Calculated properties

- Ga2Al3As5 (I-4m2), +1.6% biaxial strain in the (001) plane, other dimensions held: r²SCAN+D3(BJ) calculated smallest valence-to-conduction band gap at the same k-point 1.463 eV
- Mg2SbBr (R-3m): TPSS (remark: doubtful: the gap is so narrow that the bands may be crossed or inverted) calculated smallest valence-to-conduction band gap at the same k-point 0.391 eV
- tetragonal lanthanum aluminum oxide (I4/mcm), +1.5% uniaxial strain along [001]: PBE cell parameter a 5.365 Å, unit-cell parameter c 7.787 Å, crystal density 6.340 g/cm^3, mean NN distance 2.046 Å, min. Al–1NN distance 1.915 Å, largest Al–ligand distance in the first coordination shell 1.947 Å [lab value: unstrained LaAlO3 (pseudocubic perovskite, R-3c): density 6.51 g/cm³ (single crystal, 298 K)]
- cubic magnesia (Fm-3m): r2SCAN (remark: doubtful: it includes the strain energy of another functional's geometry) heat of formation -3.04 eV/atom [lab value: formation enthalpy -143.9 kcal/mol (rock salt)]
- rock-salt ScN (Fm-3m): LAK atomic volume 11.7 Å³/atom [lab value: volume 10.94 Å³/atom (diffraction)]
- monoclinic ordered Sn0.25Ge0.5Si0.25O2 (P2/m), +0.5% biaxial strain in the (001) plane: PBEsol total (electronic + ionic) dielectric constant 13.3
- ZrTiSi4 (Pmmn), +2% biaxial strain in the (010) plane: r2SCAN atomic volume 16.0 Å³/atom
- BaPbCu2O4 (Amm2): PBEsol density of states within about 0.2 eV of the Fermi energy 0.188 states/eV per atom
- Nb2PdS6, 2D slab, +1.2% biaxial strain in its plane: PET-OMAD-S (machine-learned potential) E_strained − E_unstrained 2.976 meV/atom, mean in-plane stress (σ_xx + σ_yy)/2 (negative in compression) 1.206 N/m
- BaPt2Se3 (P41212): PBE crystal density 7.571 g/cm^3, mean NN distance 2.610 Å, cell parameter a 7.167 Å, unit-cell parameter c 13.06 Å, average distance from the Se site to the atoms in its nearest-neighbour shell 2.454 Å
- cubic titanium monocarbide: RPBE (remark: without LO-TO splitting) maximum zone-center phonon frequency (no LO-TO splitting) 496 cm^-1
- tetragonal CaPbSe2 (P4/mmm): PBE calculated bandgap energy 0.75 eV